Calculated properties

- GaAl2N3 (P63mc), under +1.8% shear between [1-100] and [0001]: DFT-HSE06 calculated band gap Eg 4.32 eV; vs expt.: GaAl2N3 (alloy, P63mc): band gap = 4.87 eV (film, optical transmittance and reflectance)
- ordered Sn0.2Ge0.1Si0.7 (Imm2), under +4.5% shear between [001] and [100]: DFT-PBEsol calculated band gap Eg 0.00 eV